DFT results

| crystal | space group | case | theory | result | measured |
|---|---|---|---|---|---|
| ordered MgSe0.75S0.25 | Pm-3m | - | optB88-vdW | Hill-averaged shear modulus GH 46.02 GPa; isotropic Young's modulus in the Voigt–Reuss–Hill (VRH) scheme 111.1 GPa; C11 125.5 GPa; C12 32.09 GPa; C44 45.56 GPa | - |
| zinc-blende HgS | - | - | Stillinger-Weber (force field) | Hill-averaged shear modulus GH 24.21 GPa; isotropic Young's modulus in the Voigt–Reuss–Hill (VRH) scheme 64.98 GPa; C11 92.76 GPa; C12 56.49 GPa; C44 29.37 GPa; polycrystalline Poisson's ratio ν (Hill average) 0.342 | C11 = 81.3 GPa (cubic), C12 = 62.2 GPa (cubic), C44 = 26.4 GPa (cubic) |
| Heusler ScCu2In | - | - | PET-OMat-S (machine-learned potential) | Hill-averaged shear modulus GH 46.19 GPa; isotropic Young's modulus in the Voigt–Reuss–Hill (VRH) scheme 119.4 GPa; C11 128.2 GPa; C12 80.01 GPa; C44 71.27 GPa; polycrystalline Poisson's ratio ν (Hill average) 0.293 | - |
| Pd3Cu | I4/mmm | - | MACE-MPA-0 (machine-learned potential) | Hill-averaged shear modulus GH 49.38 GPa; isotropic Young's modulus in the Voigt–Reuss–Hill (VRH) scheme 133.1 GPa; C11 175.6 GPa; C12 137.4 GPa; C13 125.0 GPa; C33 185.2 GPa | - |
| Ge4Te3Se | R3m | - | DFT-r2SCAN | Hill-averaged shear modulus GH 22.46 GPa; isotropic Young's modulus in the Voigt–Reuss–Hill (VRH) scheme 54.68 GPa; C11 88.13 GPa; C12 21.23 GPa; C13 20.83 GPa | - |
| alpha-CaGe2 | - | - | DFT-r2SCAN | Hill-averaged shear modulus GH 39.17 GPa; isotropic Young's modulus in the Voigt–Reuss–Hill (VRH) scheme 95.23 GPa; E − E(R-3m) 0.11 meV per atom; polycrystalline Poisson's ratio ν (Hill average) 0.216; longitudinal acoustic velocity (polycrystalline average) 4.973 km/s; isotropic aggregate VS 2.994 km/s | - |
| Al3P2As | Pmm2 | - | PET-OMat-S+D3(BJ) (machine-learned potential) | Hill-averaged shear modulus GH 43.78 GPa; isotropic Young's modulus in the Voigt–Reuss–Hill (VRH) scheme 111.7 GPa; highest Gamma-point phonon wavenumber of the calculated cell 458.0 cm^-1; ΔE relative to the Pmn21 configuration 0.386 meV per atom | - |
| Si | - | - | DFT-r2SCAN | Hill-averaged shear modulus GH 68.69 GPa; isotropic Young's modulus in the Voigt–Reuss–Hill (VRH) scheme 166.8 GPa; C11 167.8 GPa; C12 61.84 GPa; C44 81.72 GPa | shear modulus = 68.1 GPa (Voigt average of single-crystal constants), Young's modulus = 160 GPa (roughly), C11 = 165.64 GPa (diamond, single crystal), C12 = 64 GPa (cubic, single crystal, 298 K), C44 = 79.56 GPa (cubic, single crystal) |
| In5Al2Sb7 | R3m | - | MACE-MPA-0 (machine-learned potential) | Hill-averaged shear modulus GH 18.47 GPa; isotropic Young's modulus in the Voigt–Reuss–Hill (VRH) scheme 48.37 GPa; C11 72.29 GPa; C12 29.64 GPa; C13 24.42 GPa; C33 79.75 GPa | - |
| Ga3PAs2 | I-4m2 | - | r²SCAN+rVV10 | Hill-averaged shear modulus GH 50.52 GPa; isotropic Young's modulus in the Voigt–Reuss–Hill (VRH) scheme 124.9 GPa; C11 154.4 GPa; C12 29.12 GPa; C13 54.86 GPa | - |
| Ti3TaCo8 | R3m | - | SevenNet-l3i5 (machine-learned potential) | Hill-averaged shear modulus GH 66.64 GPa; isotropic Young's modulus in the Voigt–Reuss–Hill (VRH) scheme 178.8 GPa; C11 283.0 GPa; C12 140.1 GPa; C13 136.6 GPa; C33 304.5 GPa | - |
| Sr4As3 | I-43d | - | PET-OMat-S (machine-learned potential) | Hill-averaged shear modulus GH 16.96 GPa; isotropic Young's modulus in the Voigt–Reuss–Hill (VRH) scheme 43.62 GPa; C11 71.18 GPa; C12 15.43 GPa; C44 12.01 GPa | - |
| Mg2HfGeO6 | R3 | - | MACE-MPA-0 (machine-learned potential) | Hill-averaged shear modulus GH 82.88 GPa; isotropic Young's modulus in the Voigt–Reuss–Hill (VRH) scheme 210.0 GPa; C11 276.0 GPa; C12 111.9 GPa; C13 81.21 GPa; C33 255.1 GPa | - |
| In2GaAlAs4 | P3m1 | - | DFT-PBE | Hill-averaged shear modulus GH 29.91 GPa; isotropic Young's modulus in the Voigt–Reuss–Hill (VRH) scheme 75.89 GPa; C11 96.38 GPa; C12 37.32 GPa; C13 26.69 GPa; C33 117.8 GPa | - |
| ZrGe5N8 | R-3m | - | PET-OMat-S+D3(BJ) (machine-learned potential) | Hill-averaged shear modulus GH 140.2 GPa; isotropic Young's modulus in the Voigt–Reuss–Hill (VRH) scheme 341.2 GPa; C11 429.6 GPa; C12 98.64 GPa; C13 94.98 GPa; C33 376.4 GPa | - |
| Sc2Ni2SnTe | R3m | - | PET-OMat-S (machine-learned potential) | Hill-averaged shear modulus GH 59.41 GPa; isotropic Young's modulus in the Voigt–Reuss–Hill (VRH) scheme 145.5 GPa; C11 165.5 GPa; C12 50.36 GPa; C13 48.54 GPa; C33 166.5 GPa | - |
| CdTe | - | fixed HgTe cell | DFT (LDA) | Hill-averaged shear modulus GH 15.52 GPa; isotropic Young's modulus in the Voigt–Reuss–Hill (VRH) scheme 41.61 GPa; C11 56.06 GPa; C12 37.21 GPa; C44 21.68 GPa | unstrained CdTe (F-43m): shear modulus = 14.2 GPa, C12 = 36.5 GPa (single crystal, 293 K, ultrasonic); unstrained CdTe (zinc blende, F-43m): C11 = 53.8 GPa (298 K); unstrained CdTe (zincblende, F-43m): Young's modulus = 37 GPa, C44 = 20.95 GPa (77 K) |
| zinc-blende CuCl | - | - | PW91 | Hill-averaged shear modulus GH 10.52 GPa; isotropic Young's modulus in the Voigt–Reuss–Hill (VRH) scheme 29.50 GPa; C11 57.98 GPa; C12 46.13 GPa; C44 15.44 GPa | shear modulus = 8.9 GPa, Young's modulus = 24.8 GPa, C11 = 45.4 GPa (single crystal, 300 K), C12 = 36.3 GPa (single crystal, 300 K), C44 = 13.6 GPa (single crystal, 300 K) |
| SrRuO2S | P4/mmm | - | MACE-MPA-0 (machine-learned potential) | Hill-averaged shear modulus GH 23.23 GPa; isotropic Young's modulus in the Voigt–Reuss–Hill (VRH) scheme 64.38 GPa; C11 173.8 GPa; C12 164.0 GPa; C13 62.45 GPa; C33 77.83 GPa | - |
| Nb3W3Co6Cu | Cm | - | PET-OMat-S (machine-learned potential) | Hill-averaged shear modulus GH 103.0 GPa; isotropic Young's modulus in the Voigt–Reuss–Hill (VRH) scheme 267.0 GPa; polycrystalline Poisson's ratio ν (Hill average) 0.297; longitudinal acoustic velocity (polycrystalline average) 5.471 km/s; isotropic aggregate VS 2.940 km/s; Debye temperature derived from elastic moduli 411.7 K | - |
| ZrSiO4 | F-43m | - | MACE-MPA-0 (machine-learned potential) | Hill-averaged shear modulus GH 15.52 GPa; isotropic Young's modulus in the Voigt–Reuss–Hill (VRH) scheme 44.27 GPa | ZrSiO4 (I41/amd): shear modulus = 109.3 GPa (single crystal, 295 K, Voigt-Reuss-Hill average of measured adiabatic elastic constants); ZrSiO4 (zircon, I41/amd): Young's modulus = 206 GPa |
| K4HgAs2 | R-3m | - | DFT-PBEsol | Hill-averaged shear modulus GH 8.03 GPa; isotropic Young's modulus in the Voigt–Reuss–Hill (VRH) scheme 20.68 GPa; C11 28.85 GPa; C12 9.33 GPa; C13 7.57 GPa | - |
| Bi4PO4Br | C2/m | - | DFT-PBEsol | Hill-averaged shear modulus GH 35.28 GPa; isotropic Young's modulus in the Voigt–Reuss–Hill (VRH) scheme 90.26 GPa | - |
| MgY2C2 | P-6m2 | - | PET-OMat-S (machine-learned potential) | Hill-averaged shear modulus GH 23.23 GPa; isotropic Young's modulus in the Voigt–Reuss–Hill (VRH) scheme 63.96 GPa; C11 125.7 GPa; C12 81.20 GPa; C13 31.44 GPa; C33 245.0 GPa | - |
| ordered InSb0.75P0.25 | P-43m | - | DFT-PBEsol | Hill-averaged shear modulus GH 22.63 GPa; isotropic Young's modulus in the Voigt–Reuss–Hill (VRH) scheme 58.60 GPa; C11 68.05 GPa; C12 37.27 GPa; C44 29.32 GPa | - |
| ordered Mg0.75Zn0.25O | Cmmm | - | rigid-ion Morse (force field) | Hill-averaged shear modulus GH 103.6 GPa; isotropic Young's modulus in the Voigt–Reuss–Hill (VRH) scheme 259.1 GPa; E − E(P3m1) -128.2 meV per atom; polycrystalline Poisson's ratio ν (Hill average) 0.251; longitudinal acoustic velocity (polycrystalline average) 8.353 km/s; isotropic aggregate VS 4.817 km/s | - |
| AlVO3 | Pm-3m | - | PET-OMat-S (machine-learned potential) | Hill-averaged shear modulus GH 90.75 GPa; isotropic Young's modulus in the Voigt–Reuss–Hill (VRH) scheme 235.3 GPa; C11 344.6 GPa; C12 116.5 GPa; C44 77.83 GPa; polycrystalline Poisson's ratio ν (Hill average) 0.296 | - |
| chalcopyrite ZnGeAs2 | I-42d | - | PET-OMAD-S (machine-learned potential) | Hill-averaged shear modulus GH 36.83 GPa; isotropic Young's modulus in the Voigt–Reuss–Hill (VRH) scheme 93.02 GPa; C11 98.55 GPa; C12 50.79 GPa; C13 48.03 GPa; C33 97.48 GPa | - |
| FeF2 | P42/mnm | - | DFT-PBEsol | Hill-averaged shear modulus GH 32.83 GPa; isotropic Young's modulus in the Voigt–Reuss–Hill (VRH) scheme 89.72 GPa; highest spin moment of any atom 3.573 Bohr magnetons | ordered moment = 4 μB (for Fe, 23 K) |
| Cu2InAlO4 | P-3m1 | fixed Cu2InGaO4 cell | MACE-MPA-0 (machine-learned potential) | Hill-averaged shear modulus GH 44.52 GPa; isotropic Young's modulus in the Voigt–Reuss–Hill (VRH) scheme 118.3 GPa; C11 161.5 GPa; C12 79.54 GPa; C13 67.90 GPa; C33 315.1 GPa | - |
| ordered Si0.5Ge0.5 | P3m1 | - | PET-MAD-S 1.6 (machine-learned potential) | Hill-averaged shear modulus GH 49.80 GPa; isotropic Young's modulus in the Voigt–Reuss–Hill (VRH) scheme 123.0 GPa; C11 149.5 GPa; C12 50.69 GPa; C13 30.00 GPa; C33 177.7 GPa | - |
| AgCu5Al2 | R-3m | - | PET-OMAD-S (machine-learned potential) | Hill-averaged shear modulus GH 28.04 GPa; isotropic Young's modulus in the Voigt–Reuss–Hill (VRH) scheme 78.52 GPa; C11 222.7 GPa; C12 97.09 GPa; C13 75.27 GPa; C33 238.4 GPa | - |